Crystal  Space group  Case  Method  Remark  Result  measured
TiO2  Pa-3  on the lattice of SnO2  GW (G0W0 from PBE)  -  theoretical Eg 2.07 eV  unstrained TiO2 (phase not stated): band gap 3.2 eV (pure)
tsumoite (bismuth monotelluride)  -  +2.4% (0001) biaxial strain, out-of-plane dimension fixed  PBE+D3(BJ)  -  elastic strain energy 10.98 meV per atom; mean in-plane normal stress in the tension-positive convention 2.082 GPa  -
Fe2Co2MnNi  P4/mmm  on the lattice of Fe2Co2PtNi  DFT (PBE)  -  net magnetic moment μ 2.22 μB per atom  -
antifluorite Li2Te  Fm-3m  at 0.5 GPa  r2SCAN meta-GGA  -  theoretical direct band gap 3.983 eV  -
MoO3  Pm-3m  -  PET-OMAD-S (machine-learned potential)  -  lowest optical phonon frequency at Γ (imaginary shown as negative) -290.5 1/cm  -
Cu3Ni2  R-3m, no. 166  +3% uniaxial strain parallel to [0001]  r2SCAN meta-GGA  doubtful  maximum local spin moment 0.406 μB  -
MoSb  P63/mmc, no. 194  at the lattice parameters of CrSb  r2SCAN meta-GGA  -  net magnetic moment μ 0.89 μB per atom  -
Cu3Cl2Br  Immm, no. 71  -  GFN1-xTB (tight binding)  -  VRH shear modulus G 23.77 GPa; Young's modulus E in the Hill approximation 64.75 GPa; Poisson's ratio νH in the Hill approximation 0.362; longitudinal sound speed in the polycrystalline material 4.547 km s⁻¹; S-wave velocity of the polycrystalline material 2.113 km s⁻¹  -
SnMg4SiO8  F-43m, no. 216  -  DFT (PBEsol)  -  theoretical direct band gap 3.138 eV  -
AuCdGe8  Cmmm  -  DFT (PBEsol)  doubtful  electronic density of states near the Fermi level (within about 0.2 eV) 0.357 states/eV per atom  -
BiAlO3  R3m  -0.75% uniaxial strain along [11-20]  PET-OMat-S (machine-learned potential)  -  cell volume per atom 11.5 Å³ per atom  -
TiNiLa2O6  Fm-3m, no. 225  -  DFT (PBE)  not the ground state  net magnetic moment μ 0.20 μB per atom  -
Na3K2F5  R-3m  -  SevenNet-l3i5 (machine-learned potential)  -  lowest optical phonon frequency at Γ (imaginary shown as negative) 63.63 1/cm  -
TiSiC2  P3m1, no. 156  -  GW (G0W0 from PBE)  -  theoretical Eg 1.68 eV  -
SnTi2PbO6  P4mm, no. 99  -  DFT (PBEsol)  without LO-TO splitting  maximum zone-center phonon frequency (no LO-TO splitting) 753 1/cm  -
TiZrBa2O6  Pmm2, no. 25  -  AM05  doubtful  directionally averaged hole effective mass (harmonic mean) 1.276 m_e  -
half-Heusler FeVSb  -  at the lattice parameters of NbFeSb  DFT (PBE)  without LO-TO splitting  maximum zone-center phonon frequency (no LO-TO splitting) 232 1/cm  -
ε-iron  -  -  EAM (force field)  -  cell volume per atom 12.3 Å³ per atom  Fe (Im-3m): volume 11.77 Å³/atom (300 K, diffraction)
SnTi2Ba3O9  Cmmm, no. 65  +1.5% equibiaxial strain in (010)  DFT (PBEsol)  -  elastic strain energy 5.914 meV per atom; mean in-plane normal stress in the tension-positive convention 5.001 GPa  -
Co2RhRu  C2/m, no. 12  +2% (100) biaxial strain, out-of-plane dimension fixed  PET-OMat-S (machine-learned potential)  -  elastic strain energy 14.12 meV per atom; mean in-plane normal stress in the tension-positive convention 8.662 GPa  -
InAl2Ga3Sb6  Cm, no. 8  -  DFT (PBEsol)  -  lattice parameter along the a axis 6.216 Å; b-axis length 16.79 Å; c-axis lattice parameter 6.204 Å; theoretical density 6.529 g/cm3; mean nearest-neighbour (NN) spacing 2.823 Å; ∠(a, c) of the conventional cell 119.4 degrees  -
BiSbTe3  -  isolated sheet  DFT (PBEsol)  -  IP 5.13 eV  -
Ta4GeC3  P-43m, no. 215  -  revTPSS  -  electronic density of states near the Fermi level (within about 0.2 eV) 0.363 states/eV per atom  -
Ni3K2Se4O12  C2/m, no. 12  -  PBE+U  -  net magnetic moment μ 0.10 μB per atom  -